Simulation summary

crystal & symmetry & case & theory & remark & result & measured \\
\hline
HfIrGe & P63mc & - & r²SCAN+SOC & - & density of states within about 0.2 eV of the Fermi level 0.559 states/eV per atom & - \\
Zr3Hf3Ge2P & P-62m & - & PBEsol & - & energy of formation -0.93 eV per atom & - \\
BaCuAs & P213 & (001) surface plane, film thickness 9.9 Å & HSE06 & - & surface energy 0.60 J/m² & - \\
CoTi2Se4 & C2/m & - & r2SCAN & doubtful & energy of formation -1.10 eV per atom & - \\
M-YTaO4 & - & substitutional Re impurity at the Ta site (Re_Ta), 1 out of 4 & LDA & - & net spin moment of the cell 2 μB; largest spin moment on one atom 1.262 μB & - \\
Cs2ZrCl4Br2 & C2/m & (110) surface plane, film thickness 12.7 Å & PBEsol & - & electron affinity 2.79 eV & - \\
Au2GeBi2 & P-1 & - & r2SCAN & without LO-TO splitting & top optical phonon 174 cm⁻¹ & - \\
Al2B2P3As & P3m1 & (11-20) surface plane, film thickness 8.8 Å & PBEsol+D3 & - & electron affinity 4.13 eV & - \\
Mg2Ni3B & R-3m & substitutional Al impurity at the Ni site (Al_Ni), 1 out of 12 & r2SCAN & - & substitution energy -0.06 eV & - \\
ordered Ta0.75Nb0.25B & Pm-3m & - & HSE06 & - & calculated band gap 0.00 eV & - \\
Y2VPO8 & I-4m2 & substitutional N impurity at the O site (N_O) (next to 1 P), 1 out of 24 & r²SCAN+D3(BJ)-ATM & - & substitution energy 5.17 eV & - \\
ordered Hf0.6Ti0.4Se2 & P-3m1 & substitutional I impurity at the Se site (I_Se) (site 3 of 5), 1 out of 30 & LDA & doubtful: it includes the strain energy of another functional's geometry & substitution energy 0.01 eV & - \\
Co8N & Fm-3m & - & PBEsol+SOC & - & density of states within about 0.2 eV of the Fermi level 1.131 states/eV per atom; largest spin moment on one atom 1.870 μB; largest orbital moment on one atom, in size 0.094 μB & - \\
Ni2AuSn4 & R-3m & substitutional Ag impurity at the Ni site (Ag_Ni), 1 out of 8 & r2SCAN & - & substitution energy 1.15 eV & - \\
Cs3VO2S2 & Imm2 & (100) surface plane, film thickness 9.8 Å & r2SCAN & - & ionization potential 4.62 eV & - \\
Ba2OsInO6 & Fm-3m & - & HSE06 & not the ground state & calculated widest gap near the Fermi level 2.258 eV; calculated gap between filled and empty levels 2.258 eV; largest spin moment on one atom 1.663 μB & - \\
Sc6Zr2Ag & P-62m & (10-10) surface plane, film thickness 21.8 Å & PBEsol & - & surface energy 1.61 J/m² & - \\
AgZnPS2O2 & C2 & - & LMBJ & - & mean electron mass 0.83 electron masses & - \\
Sc2Zr2N3 & - & (001) film, about 11 Å thick (on the ordered crystal's own axes) & LDA & - & density of states within about 0.2 eV of the Fermi level 0.611 states/eV per atom & - \\
SrAu2SnS4 & I222 & (010) surface plane, film thickness 19.0 Å & HSE06 & - & calculated band gap 2.06 eV & - \\
BP & P42/mnm & - & PBEsol & - & volume 12.2 Å³ per atom & BP (F-43m): volume 11.68 Å³/atom (diffraction) \\
La2AgSn2 & P4/mbm & - & HSE06 & doubtful: it includes the strain energy of another functional's geometry & energy of formation -0.72 eV per atom & - \\
K2ZrTaO6 & Fm-3m & substitutional Sn impurity at the Zr site (Sn_Zr), 1 out of 4 & SevenNet-0 (machine-learned potential) & - & substitution energy 5.23 eV & - \\
CdHgSeTe & P2 & In substituting for Cd (next to 1 Se and 3 Te), 1 in 6 & r2SCAN & - & lattice constant a 7.699 Å; lattice constant b 4.320 Å; lattice constant c 10.23 Å; mean distance from the doped site to its 4 nearest neighbours 2.994 Å; change in volume per atom -0.815 % & - \\